DFT results

Ba2TaNbO6 (space group P4/mmm), 1 + 1 superlattice by DFT (LDA) -> electronic DOS in a window of about ±0.4 eV centered on the Fermi energy 0.248 states/eV per atom
LuScMn2Ru2Si2Ge2 (space group P2, no. 3), 2 + 2 superlattice by DFT-HSE06 -> calculated energy band gap 0.00 eV
hcp Y (space group P63/mmc) by DFT-PBEsol -> volume per atom 31.4 A^3/atom; vs experiment: volume 33.79 Å³/atom (diffraction)
HfNbSi2C4 (space group Pm), 1 + 1 superlattice by DFT-r2SCAN -> Hf–neighbour distance averaged over the 4 closest atoms 2.182 angstrom, Nb–neighbour distance averaged over the 4 closest atoms 2.126 angstrom
Ti2CdAu (space group P21/m), 2 + 2 superlattice by DFT-r2SCAN -> volume per atom 17.6 A^3/atom
wurtzite-derived Mg2PN3 by DFT-PBEsol -> harmonic average of the effective mass of holes over crystal directions 1.155 mₑ
Ti6SnPb (space group Pm-3), 1 + 1 superlattice by MACE-MPA-0 (machine-learned potential) -> volume per atom 18.2 A^3/atom
Pt2Mo-type VNi2 (space group Immm, no. 71) by mBEEF -> volume per atom 11.0 A^3/atom; vs experiment: volume 11.57 Å³/atom (diffraction)
Mg4Ag6InHg (space group P21/m), 2 + 2 superlattice by MACE-MPA-0 (machine-learned potential) -> formation energy from the elements -0.17 eV per atom
KNaCu2TeSe (space group P-3m1, no. 164), 2 + 2 superlattice by PET-OMAD-S (machine-learned potential) -> VRH shear modulus G 21.36 GPa, modulus of elasticity (Hill average) 53.52 GPa, single-crystal elastic constant C11 107.6 GPa, single-crystal elastic constant C12 45.88 GPa, single-crystal elastic constant C13 12.22 GPa, single-crystal elastic constant C33 34.54 GPa
GdNiSn (space group P63/mmc, no. 194) by PET-OMat-S (machine-learned potential) -> formation energy from the elements -0.61 eV per atom
CrMoAs4 (space group P-6m2, no. 187), 1 + 1 superlattice by DFT (LDA) -> volume per atom 17.4 A^3/atom
SrH2S2, ultrathin sheet, two layers, parallel, H over Sr by r2SCAN+D3(BJ) -> interlayer binding energy of the bilayer 0.166 J m-2
Hf4MnFeIr2 (space group P4/mmm), 1 + 1 superlattice by DFT (LDA) -> volume per atom 15.7 A^3/atom
Rb2Zn2AsP (space group P-6m2), 1 + 1 superlattice by DFT-r2SCAN -> formation energy from the elements -0.57 eV per atom
YLuBi2O8 (space group P-1), 2 + 2 superlattice by DFT-HSE06 -> formation energy from the elements -2.00 eV per atom